First-principles data

| crystal | space group | case | lab value | theory | remark | result |
|---|---|---|---|---|---|---|
| palladium silicide Pd$_2$Si | I4/mmm | at a (001) biaxial strain of +1.5% | - | DFT-PBEsol | - | lattice constant a 4.062 Å; lattice constant c 5.534 Å |
| (100) LaNiBN surface | P4/nmm | 5.6 Å slab | - | DFT-PBE | - | density of states within about 0.2 eV of the Fermi level 0.530 states/eV per atom |
| CoCuSn2 | P-3m1 | neutral Sn-on-Cu antisite, 36-atom cell | - | DFT-PBEsol | - | density of states within about 0.4 eV of the Fermi level 0.582 states/eV per atom |
| rock-salt ZrN | Fm-3m | (001) surface, 9.1 Å film | - | rev-vdW-DF2 | - | surface energy 1.80 J/m² |
| WMo | Imma | (010) surface, 4.4 Å film | - | DFT-PBE | - | work function 4.65 eV |
| cadmium zinc sulfide CdZn$_4$S$_5$ | R3m | - | - | PET-OMAD-S+D3(BJ) (machine-learned potential) | - | volume 19.7 Å³ per atom |
| HfSiO4 | C2 | - | HfSiO4 (I41/amd): formation enthalpy = -2050 kJ/mol (powder, 298 K, drop solution calorimetry) | DFT (LDA) | doubtful: it includes the strain energy of another functional's geometry | formation energy -3.17 eV per atom |
| SiCO$_4$ | C222$_1$ | - | - | DFT-PBEsol | - | bulk modulus 53 GPa |